{"compound": "lead(II) carbonate", "space_group": "R32", "method": "RS-DDH", "calculated bandgap energy [eV]": 5.27, "experiment": "PbCO3 (Pnma): band gap 4.4 eV"}
{"compound": "trifluoroarsine", "space_group": "Ama2", "method": "HSE06+D3", "V/N [Å^3/atom]": 17.1}
{"compound": "Ag2CoGeSe4", "space_group": "Pmn2_1", "method": "PBEsol+DMFT", "remark": "not the ground state", "largest paramagnetic-state d-shell local moment at long times [μ_B]": 2.761, "largest unscreened (instantaneous) d-shell local moment [μ_B]": 2.827}
{"compound": "C15 TaCo2", "method": "DFT (PBEsol)", "bulk elastic modulus [GPa]": 272}
{"compound": "Ba3Mg2Cu2Sb4", "space_group": "P-3m1", "method": "DFT (PBEsol)", "c33 [GPa]": 68.94, "c44 [GPa]": 31.00, "Poisson's ratio (Hill)": 0.233, "longitudinal sound speed in the polycrystalline material [km/s]": 3.915, "shear sound speed (polycrystalline) [km/s]": 2.310, "Θ_D (elastic) [K]": 246.6}
{"compound": "AgC5N6H3", "space_group": "P2_1/c", "method": "DD-r2SCANH", "calculated bandgap energy [eV]": 3.93}
{"compound": "Sn2LaTaO6", "space_group": "R-3", "method": "DFT (PBEsol)", "V/N [Å^3/atom]": 15.0}
{"compound": "Y4P3Bi", "space_group": "Cmmm", "method": "r2SCAN meta-GGA", "formation energy from the elements [eV atom⁻¹]": -1.63}
{"compound": "Rh4AuMg3", "space_group": "I4_1/amd", "system": "at 2.5 GPa", "method": "mBEEF", "electronic DOS in a window of about ±0.4 eV centered on the Fermi energy [states/eV per atom]": 0.774}
{"compound": "C38H40Cl6N6O2S2", "space_group": "P-1", "system": "at 2 GPa", "method": "r2SCAN+D3(BJ)", "remark": "doubtful: the cell isn't fully relaxed", "V/N [Å^3/atom]": 9.5, "experiment": "C38H40Cl6N6O2S2 (P-1) at ambient pressure: volume 11.05 Å³/atom (173 K, diffraction)"}
{"compound": "C26H12S8", "space_group": "P-1", "system": "at 1 GPa", "method": "r2SCAN+D3(BJ)", "remark": "doubtful", "electron band mass [mₑ]": 2.14}
{"compound": "Si3C2Ge", "space_group": "Cm", "method": "SevenNet-l3i5 (machine-learned potential)", "formation energy from the elements [eV atom⁻¹]": 0.13}
{"compound": "Ga4P2AsSb", "space_group": "P3m1", "method": "WC", "remark": "doubtful: it includes the strain energy of another functional's geometry", "formation energy from the elements [eV atom⁻¹]": -0.24}
{"compound": "BaCdAsF", "space_group": "P4/nmm", "system": "-0.75% uniaxial strain along [001]", "method": "DFT (PBEsol)", "electron band mass [mₑ]": 0.24}
{"compound": "C4H6O2S2", "space_group": "P-1", "method": "PET-OMAD-S+D3(BJ) (machine-learned potential)", "frequency of the lowest Γ-point optical mode (negative values denote imaginary frequencies) [cm^-1]": 46.32}
{"compound": "PbBiSbB2O7", "space_group": "R3", "system": "constrained to the BaBiSbB2O7 lattice", "method": "DFT (PBEsol)", "hole effective mass (harmonic mean over directions) [mₑ]": 0.659}